How well do first-principles methods describe Pb(SCN)Cl (Pnma)?

Volume. Measurements give 20.74 Å³/atom (293 K, diffraction). Calculations give 20.45 Å³/atom with r2SCAN+rVV10 and 21.09 Å³/atom with r²SCAN.